Simulation summary

crystal, symmetry, case, theory, calculated bandgap [eV], lab value
rock-salt SrS, Fm-3m, "(001) surface, 11.8 Å film", GGA-PBE, 2.42, "bulk SrS (rock salt, Fm-3m): band gap = 4.3 eV (indirect)"
Sn4Ge2PbSi, Pm, -, LDA, 0.00, -
Au3Bi, #59, "(1 0 0) slab, 9.3 Å film", GGA-PBEsol, 0.00, -
stishovite (SiO2), -, -, LDA, 5.19, "optical gap = 8.75 eV (single crystal, 290 K, optical absorption threshold)"